First-principles data

When Hf2Sn in Pnma is calculated with r2SCAN meta-GGA, the bulk modulus is 121 GPa.
We ran r2SCAN+rVV10 with HSE06 band edges on trigonal CaMg2As2 (0001) covered by fcc Cu (111) (remark: this method failed a lab check: a barrier's change between two metals on one substrate) and found that its electron injection barrier is 0.979 eV and its hole injection barrier is 0.863 eV.
When cubic LaMg (110) on top of orthorhombic ScGe2 (010) is calculated with r2SCAN+rVV10, the work of interfacial separation is 2.96 J/m², the shortest distance across the interface is 2.68 angstrom and the CPD is -1.77 eV.
We ran r2SCAN meta-GGA on the (311) surface of Fe10AlB3 in Fm-3m and found that its specific surface energy is 2.51 J/m².
We ran r2SCAN+rVV10 on 3C-Ag (110) on top of cation-ordered rock-salt Li3NbO4 (100), lattice match 3 (remark: this method failed a lab check: work of separation) and found that its work of interfacial separation is 0.554 J/m².
We ran r2SCAN+rVV10 on rhombohedral CdCl2 (0001) on top of hexagonal InGaO3 (0001) and found that its work of interfacial separation is 0.199 J/m², its shortest distance across the interface is 3.17 angstrom and its interface dipole barrier is -0.139 eV.
We ran r2SCAN+rVV10 on hexagonal Mg (0001) on top of tetragonal MoSi2 (001) and found that its work of interfacial separation is 2.08 J/m², its shortest distance across the interface is 2.58 angstrom and its CPD is -0.753 eV.
We ran HSE06 + SOC on InGaAs (12.5% In)/In0.5Al0.375Ga0.125As on InP(001) and found that its ΔE_c (In0.5Al0.375Ga0.125As relative to In0.125Ga0.875As) is 0.241 eV, its ΔE_v (In0.125Ga0.875As relative to In0.5Al0.375Ga0.125As) is 0.337 eV, its calculated band gap E_g of In0.125Ga0.875As is 0.616 eV and its calculated band gap E_g of In0.5Al0.375Ga0.125As is 1.19 eV.
When the cubic Cu3TaS4 (110)/cubic ZnS (110) interface is calculated with r2SCAN+rVV10 with HSE06 band edges, the ΔE_v (Cu3TaS4 relative to ZnS) is 0.875 eV and the ΔE_c (Cu3TaS4 relative to ZnS) is 0.318 eV.
When orthorhombic CoB (001) on top of hexagonal V2AlC (0001) is calculated with r2SCAN+rVV10, the work of interfacial separation is 5.26 J/m², the shortest distance across the interface is 2.07 angstrom and the CPD is 0.0593 eV.
We ran r2SCAN+rVV10 on monoclinic Lu2WO6 (100) on top of cubic Si (100), lattice match 2 and found that its work of interfacial separation is 1.63 J/m², its shortest distance across the interface is 1.66 angstrom and its interface dipole barrier is -1.19 eV.
We ran r2SCAN+rVV10 on orthorhombic ZrSi (010) on top of cubic GeTe (100) (remark: this method failed a lab check: work of separation) and found that its work of interfacial separation is 0.900 J/m².
When the tetragonal SrS2 (112)/hexagonal WSe2 (0001) interface is calculated with r2SCAN+rVV10 with HSE06 band edges, the ΔE_v (SrS2 relative to WSe2) is 0.713 eV and the ΔE_c (SrS2 relative to WSe2) is 1.67 eV.
We ran r2SCAN+rVV10 on cubic MgAu (111) on top of cubic RuTe2 (111), lattice match 3 (remark: this method failed a lab check: work of separation) and found that its work of interfacial separation is 1.76 J/m².
We ran r2SCAN+rVV10 with HSE06 band edges on the tetragonal LaOF (001)/cubic RuSe2 (100) interface and found that its ΔE_v (LaOF relative to RuSe2) is -2.08 eV and its ΔE_c (LaOF relative to RuSe2) is 3.09 eV.
When the orthorhombic TaVO5 (100)/orthorhombic Si2N2O (100) interface is calculated with r2SCAN+rVV10 with HSE06 band edges, the ΔE_v (TaVO5 relative to Si2N2O) is -0.188 eV and the ΔE_c (TaVO5 relative to Si2N2O) is -3.34 eV.
We ran r2SCAN+rVV10 with HSE06 band edges on antifluorite K2Te (111) covered by rock-salt NbN (100) (remark: this method failed a lab check: a barrier's change between two metals on one substrate) and found that its electron injection barrier is 0.757 eV and its hole injection barrier is 2.02 eV.
When F-43m InP(100) on C2/c Li3TaO4(001) is calculated with r2SCAN+rVV10, the work of interfacial separation is 0.909 J/m², the shortest distance across the interface is 2.14 angstrom and the interface dipole barrier is 0.433 eV.
We ran r2SCAN+rVV10 on 3C-Ag (110) on top of rhombohedral RbLuSe2 (0001), lattice match 2 (remark: this method failed a lab check: work of separation) and found that its work of interfacial separation is 0.379 J/m².
When NiAl(110) on LaScO3(001) (orthorhombic perovskite structure) is calculated with r2SCAN+rVV10, the interfacial separation is 1.98 angstrom.
We ran r2SCAN+rVV10 with HSE06 band edges on layered LiNbO2 (0001) covered by orthorhombic Ni2Si (001) (remark: this method failed a lab check: a barrier's change between two metals on one substrate) and found that its electron injection barrier is 2.15 eV and its hole injection barrier is 0.208 eV.
When hexagonal close-packed zinc metal (spin-paired calculation) is calculated with r2SCAN meta-GGA, the calculated band gap is 0.00 eV. Measurements on Zn (P63/mmc) find a band gap of 0 eV (a metal, no gap).
When the interface between Sr5Ge3 and Ge (001) is calculated with r2SCAN with HSE06 band edges, the electron injection barrier is 0.517 eV and the hole injection barrier is 0.135 eV.
We ran r2SCAN+rVV10 on monoclinic Ta2O5 (100) on top of cubic BeS (110) and found that its work of interfacial separation is 1.30 J/m², its shortest distance across the interface is 1.59 angstrom and its interface dipole barrier is -0.722 eV.
We ran r2SCAN+rVV10 on cubic GeTe (111) on top of rhombohedral YOF (0001) and found that its work of interfacial separation is 0.223 J/m², its shortest distance across the interface is 2.55 angstrom and its interface dipole barrier is 0.153 eV.
We ran HSE06 + SOC on In0.8125Al0.1875As0.75P0.25/InP on InP(001) and found that its ΔE_c (InP relative to In0.8125Al0.1875As0.75P0.25) is 0.0962 eV, its ΔE_v (In0.8125Al0.1875As0.75P0.25 relative to InP) is 0.302 eV, its calculated band gap E_g of In0.8125Al0.1875As0.75P0.25 is 0.986 eV and its calculated band gap E_g of InP is 1.38 eV.
When cubic ScS (100) on top of cubic GaSb (110) is calculated with r2SCAN+rVV10, the shortest distance across the interface is 2.77 angstrom and the interface dipole barrier is -1.94 eV.
When the cubic Rb2Te (111)/monoclinic La2SiO5 (100) interface is calculated with r2SCAN+rVV10 with HSE06 band edges, the ΔE_v (Rb2Te relative to La2SiO5) is 1.75 eV and the ΔE_c (Rb2Te relative to La2SiO5) is -1.97 eV.
When BiITe on WSSe is calculated with r2SCAN+rVV10 with HSE06 band edges, the ΔE_c (BiITe relative to WSSe) is -1.29 eV.
We ran r2SCAN+rVV10 on cubic Mg2Si (111) on top of hexagonal MoTe2 (0001) and found that its work of interfacial separation is 0.397 J/m², its shortest distance across the interface is 3.00 angstrom and its interface dipole barrier is -0.590 eV.
When cubic K2PtCl6 (110) on top of cubic CdTe (110) is calculated with r2SCAN+rVV10, the work of interfacial separation is 0.192 J/m², the shortest distance across the interface is 2.86 angstrom and the interface dipole barrier is -0.104 eV.
We ran r2SCAN with HSE06 band edges on the interface between Ga and Si (001) and found that its electron injection barrier is 0.752 eV and its hole injection barrier is 0.367 eV. Experimentally, Ga on Si has a Schottky barrier for electrons of 0.72 eV (C-V).